DFT-HSE06 gives LiAcSe2 (space group P3m1) a calculated smallest direct gap of 3.71 eV. DFT-PBEsol gives AgBiOBr2 (space group P21/m) a calculated smallest direct gap of 1.55 eV. DFT-HSE06 gives UOTe (space group P4/nmm) a calculated smallest direct gap of 0.10 eV. DFT-HSE06 gives Ti5Se3S3Cl8 (space group P3) a calculated smallest direct gap of 0.80 eV. PBE0 gives MgBeO2 (space group I-42d) a calculated smallest direct gap of 7.27 eV, a ρ of 3.01 g/cc and an energy relative to competing phases of 142 meV per atom. r²SCAN+U predicts that LiVO2 (space group Cmc21) has a calculated smallest direct gap of 1.41 eV. DFT-HSE06 gives RbAlF3 (space group Fm-3m) a calculated smallest direct gap of 4.85 eV. DFT-HSE06 predicts that Sr2CaMgSi2 (space group Pccm) has a calculated smallest direct gap of 0.88 eV. DFT-HSE06 gives YAlCO (space group P63mc) a calculated smallest direct gap of 3.11 eV. DFT-HSE06 gives Cs3TaS4 (space group I-43m) a calculated smallest direct gap of 3.68 eV. DFT-HSE06 predicts that KHTeOF4 (space group P21) has a calculated smallest direct gap of 6.97 eV. DFT-HSE06 gives NaTl2BiF6 (space group Fm-3m) a calculated smallest direct gap of 4.99 eV. r²SCAN+U gives CoFe2SiO6 (space group R3) a calculated smallest direct gap of 2.05 eV. DFT-HSE06 gives ZnSi4P4Br2 (space group R-3m) a calculated smallest direct gap of 2.51 eV. DFT-PBE gives K3BiO4 (space group P-1) a calculated smallest direct gap of 1.22 eV. DFT-HSE06 predicts that Cs2KAcI6 (space group P21/c) has a calculated smallest direct gap of 4.99 eV. DFT-r2SCAN gives LiErS2 (space group R-3m) (remark: 4f levels left out) a calculated smallest direct gap of 3.51 eV. DFT-HSE06 gives Zn(NO3)2 (space group R-3) a calculated smallest direct gap of 5.19 eV. DFT-HSE06 gives PdGeI6 (space group R3) a calculated smallest direct gap of 0.83 eV. DFT-HSE06 predicts that MoO3-II has a calculated smallest direct gap of 4.29 eV. Experiment gives MoO3 (orthorhombic alpha-MoO3, Pnma) a smallest direct gap of 3.2 eV (nanostructure, diffuse reflectance spectroscopy). DFT-r2SCAN gives LaZrPN4 (space group P21/m) a calculated smallest direct gap of 1.79 eV. DFT-HSE06 predicts that KCrO2F3 (space group Pmm2) has a calculated smallest direct gap of 2.85 eV. r²SCAN+U predicts that Li2TiO3 (space group C2/m) has a calculated smallest direct gap of 3.72 eV. HSEsol gives Cs2Pt3S4 (space group Fmmm) a calculated smallest direct gap of 2.79 eV, a bandgap calculated with spin–orbit coupling (SOC) of 2.59 eV, a ρ of 6.82 g/cc and an energy relative to competing phases of -40 meV per atom.